DFT results

Q: What does MACE-MPA-0 (machine-learned potential) give for ordered Sc0.125Ga0.125Al0.75N in C2/m?
A: The atomic volume is 9 Å3/atom.

Task: estimate the PBEsol result for ordered Sn0.2Si0.8C in Cm (-0.5% uniaxial strain along [010]).
Answer: atomic volume 11 Å3/atom

Q: What does MACE-MPA-0 (machine-learned potential) give for HfSiC2 in P3m1 (+1% uniaxial strain along [0001]) (remark: doubtful: it relaxed to a cell whose proportions differ from the given one's by over 8%)?
A: The atomic volume is 13 Å3/atom.

Task: estimate the r2SCAN result for Pb3CdTe4 in I4/mmm.
Answer: atomic volume 33 Å3/atom

Q: What does PET-OMat-S (machine-learned potential) give for Sn2Pb3Si3 in Pm (remark: doubtful: it relaxed to a cell whose proportions differ from the given one's by over 8%)?
A: The atomic volume is 32 Å3/atom.

Q: What does PBEsol give for MgCdNiO3 in Cmcm?
A: The atomic volume is 11 Å3/atom.

Task: estimate the r2SCAN result for titanium difluoride in Fm-3m.
Answer: atomic volume 11 Å3/atom
In experiments on TiF2 (Fm-3m), the volume is 11.42 Å³/atom (diffraction).

Task: estimate the MACE-MPA-0 (machine-learned potential) result for In4O4SeTe in C2/m.
Answer: atomic volume 20 Å3/atom

Task: estimate the PET-OMAD-S (machine-learned potential) result for ordered AgI0.5Br0.5 in P4/nmm.
Answer: atomic volume 25 Å3/atom

Q: What does PET-OMat-S (machine-learned potential) give for zirconia in P4_2/nmc?
A: The atomic volume is 12 Å3/atom.
Measurements on it find a volume of 11.16 Å³/atom (diffraction).

Task: estimate the PBE result for ErFe4Co5Ge4 in I4/mcm.
Answer: atomic volume 13 Å3/atom

Task: estimate the PBE result for technetium mononitride in Pm-3m (at 1.5 GPa).
Answer: atomic volume 11 Å3/atom